DFT results

montebrasite (AlHLiO5P)
functional: PBE
remark: of the electrons alone, at long wavelengths
index of refraction (n): 1.66
birefringence: 0.0321
observed: refractive index = 1.6211 (at 589 nm, least principal value)

rhombohedral Sm
functional: revPBE
unit-cell parameter a: 3.699 angstrom
lattice parameter c: 26.633 angstrom
observed: a = 3.621, c = 26.25 Å (Sm type, rhombohedral (hexagonal axes), single crystal, Weissenberg and precession X-ray)

Ti2GaN (P63/mmc)
functional: vdW-DF2
volume: 13.9 Å³ per atom

BaGd2CuO5 (Pnma)
functional: r2SCAN
μ_spin(Gd): 6.87 μB
μ_spin(Cu): 0.62 μB

3R-CuFeO2
functional: PBE+U
E_form: -1.25 eV atom⁻¹
observed: formation enthalpy = -127.3 kcal/mol (single crystal, 298 K)

olivine-type S4Tm2Zn, geometry: r2SCAN
functional: LC-ωPBE
remark: 4f levels left out
calculated energy gap: 8.28 eV
observed: band gap = 3.6 eV (olivine type)

rocksalt IRb (Fm-3m)
functional: PET-OMAD, harmonic, on a structure that the potential relaxed and DFT didn't
remark: without LO-TO splitting
top zone-centre optical mode: 69 cm^-1
observed: IRb (Fm-3m): highest zone-centre phonon = 76 cm⁻¹ (film, far-infrared transmission)

spinel MnFe2O4 (Fd-3m)
functional: PET-OMATPES (a learned potential that was trained on r2SCAN), at its own relaxed structure and not DFT's
volume: 10.7 Å³ per atom
observed: volume = 10.96 Å³/atom (diffraction)

BaTm2ZnO5 (Pnma)
functional: PBE0
unit-cell parameter a: 12.167 angstrom
unit cell dimension b: 5.636 angstrom
lattice parameter c: 6.984 angstrom
observed: a = 12.258, b = 5.684, c = 7.01 Å (diffraction, on the paper's own axes)

B2 TiNi (Pm-3m)
functional: r2SCAN
E_form: -0.33 eV atom⁻¹
observed: formation enthalpy = -67.7 kJ/mol, or -0.351 eV/atom (B2, 298.15 K, calorimetry)

InP2Se6Tl (P-1)
functional: vdW-DF2
E_form: -0.24 eV atom⁻¹

TeCl4 (C2/c)
functional: LDA
E_form: -0.80 eV atom⁻¹
observed: formation enthalpy = -326.4 kJ/mol (298 K)

FeMo2O8Rb (P-3m1)
functional: r2SCAN+U
remark: in its own antiferromagnetic order
net spin moment: 0.00 μB per atom

OsSb2 (Pnnm)
functional: vdW-DF3-opt2
volume: 21.8 Å³ per atom
observed: volume = 20.95 Å³/atom (diffraction)

TiS3 (P21/m)
functional: HSE06
unit cell dimension b: 3.394 angstrom
lattice parameter c: 9.463 angstrom
lattice parameter β: 97.36 deg
observed: a = 4.968, b = 3.401, c = 8.81 Å (295 K, powder X-ray diffraction, on the paper's own axes)

rock-salt BaS (Fm-3m)
functional: HSE06+D3
calculated lowest direct bandgap: 3.16 eV
observed: smallest direct gap = 3.94 eV (NaCl type, single crystal, 2 K, direct gap at X point)